First-principles data

cubic cesium cadmium chloride by HSE06 → calculated maximum bandgap in the neighbourhood of the Fermi energy 3.135 eV, calculated HOMO-LUMO gap 3.135 eV [experiment: CsCdCl3 (P63/mmc): optical gap = 4.75 eV (optical absorption)]
SnPtS$_3$Se in C2/m, no. 12, neutral S-on-Se antisite defect, 48-atom cell by HSE06 → calculated maximum bandgap in the neighbourhood of the Fermi energy 1.581 eV, calculated HOMO-LUMO gap 1.581 eV
Mg$_2$CdZnO$_4$ in P3m1, no. 156, P-on-O substitution (next to 1 Cd and 3 Zn), 1 in 16 by HSE06 → calculated maximum bandgap in the neighbourhood of the Fermi energy 1.582 eV, calculated HOMO-LUMO gap 0.000 eV
AlVO$_4$ (aluminum vanadate) in Pnc2, no. 30, S-on-O substitution (next to 2 Al and 1 V), 1 in 16 by HSE06 → calculated maximum bandgap in the neighbourhood of the Fermi energy 2.585 eV, calculated HOMO-LUMO gap 2.585 eV
quartz (silica) in P3$_2$21, no. 154, Se-on-O substitution, 1 in 18 by rev-vdW-DF2 → calculated maximum bandgap in the neighbourhood of the Fermi energy 4.612 eV, calculated HOMO-LUMO gap 4.612 eV [experiment: undoped SiO2 (quartz, P3121): band gap = 9.0 eV (approximate)]
Ag2ZnSiO4 in Pc, Be substituting for Zn, 1 in 4 by DD-RSH-CAM → calculated maximum bandgap in the neighbourhood of the Fermi energy 3.769 eV, calculated HOMO-LUMO gap 3.769 eV
NaZnSO$_4$F in C2/c, no. 15 by HISS → calculated maximum bandgap in the neighbourhood of the Fermi energy 7.907 eV, calculated HOMO-LUMO gap 7.907 eV
CuSiO$_3$ (copper metasilicate) in Pmma, no. 51 by DSH (remark: not the ground state; doubtful) → calculated maximum bandgap in the neighbourhood of the Fermi energy 6.437 eV [experiment: CuSiO3 (dehydrated dioptase, R-3): band gap = 3.52 eV (powder, 300 K, UV-VIS reflectance)]
In3PSb2 in P3m1, Sn substituting for P (site 2 of 2), 1 in 6 by HSE12s → calculated maximum bandgap in the neighbourhood of the Fermi energy 0.277 eV, calculated HOMO-LUMO gap 0.000 eV
Li$_2$H$_6$PtO$_6$ in P$\bar{3}$, no. 147, Na-on-Li substitution, 1 in 6 by HSE06+D3(BJ) → calculated maximum bandgap in the neighbourhood of the Fermi energy 4.431 eV, calculated HOMO-LUMO gap 4.431 eV
Ag$_3$VTe$_4$ in P$\bar{4}$3m, no. 215, Se-on-Te substitution, 1 in 16 by CAM-B3LYP → calculated maximum bandgap in the neighbourhood of the Fermi energy 3.671 eV, calculated HOMO-LUMO gap 3.671 eV
Cs2SnHgBr6 in Fm-3m, neutral Sn vacancy, 40-atom cell by HSE06+SOC → calculated maximum bandgap in the neighbourhood of the Fermi energy 0.671 eV, largest local spin magnetic moment μ$_{spin}$ 0.196 μ_B, maximum on-site orbital magnetic moment (absolute value) 0.005 μ_B
SnGeSiO$_6$ in P312, no. 149 by DSH → calculated maximum bandgap in the neighbourhood of the Fermi energy 5.369 eV, calculated HOMO-LUMO gap 5.369 eV
RbAgZnSe$_2$ in C2/m, no. 12, Mg-on-Zn substitution, 1 in 6 by SCAN+rVV10 → calculated maximum bandgap in the neighbourhood of the Fermi energy 1.915 eV, calculated HOMO-LUMO gap 1.915 eV
LiTlSSe in I2$_1$2$_1$2$_1$, no. 24, Zn-on-Li substitution, 10% Zn by optB88-vdW → calculated maximum bandgap in the neighbourhood of the Fermi energy 0.805 eV, calculated HOMO-LUMO gap 0.000 eV
Sr$_4$BiTe$_2$Br in I4/mmm, no. 139, neutral Br-on-Bi antisite defect, 32-atom cell by HSE06 → calculated maximum bandgap in the neighbourhood of the Fermi energy 1.563 eV, calculated HOMO-LUMO gap 0.000 eV
molybdenum trioxide-II in P2$_1$/m, no. 11 by r²SCAN → calculated maximum bandgap in the neighbourhood of the Fermi energy 2.331 eV, calculated HOMO-LUMO gap 2.331 eV [experiment: MoO3 (orthorhombic layered, Pnma): band gap = 3.0 eV]
ZnMn$_2$SnO$_6$ in R3, no. 146 by EV93 → calculated maximum bandgap in the neighbourhood of the Fermi energy 0.679 eV, calculated HOMO-LUMO gap 0.262 eV
Na2GeO3 in Cm, neutral O interstitial, 36-atom cell by HSE06 → calculated maximum bandgap in the neighbourhood of the Fermi energy 4.149 eV, calculated HOMO-LUMO gap 4.149 eV
Ca2B2SiO7 in P-421m, Bi substituting for Ca, 1 in 8 by DD-r2SCANH → calculated maximum bandgap in the neighbourhood of the Fermi energy 3.837 eV, calculated HOMO-LUMO gap 3.570 eV, total spin moment per cell 1 μ_B, largest local spin magnetic moment μ$_{spin}$ 0.224 μ_B
Mg2CdHgSe4 in P3m1, Al substituting for Cd, 1 in 4 by r²SCAN → calculated maximum bandgap in the neighbourhood of the Fermi energy 0.859 eV, calculated HOMO-LUMO gap 0.000 eV
orthorhombic magnesium silicon nitride in Pna2$_1$, no. 33 by r2SCAN0 → calculated maximum bandgap in the neighbourhood of the Fermi energy 6.795 eV, calculated HOMO-LUMO gap 6.795 eV [experiment: band gap = 5.6 eV (X-ray emission and absorption)]
Cd4Se3Te in P-4m2 by HSE06 → calculated maximum bandgap in the neighbourhood of the Fermi energy 1.297 eV, calculated HOMO-LUMO gap 1.297 eV
Ba$_5$Sb$_4$ in P2$_1$/c, no. 14 by PBEsol+D3(BJ) → calculated maximum bandgap in the neighbourhood of the Fermi energy 0.308 eV, calculated HOMO-LUMO gap 0.308 eV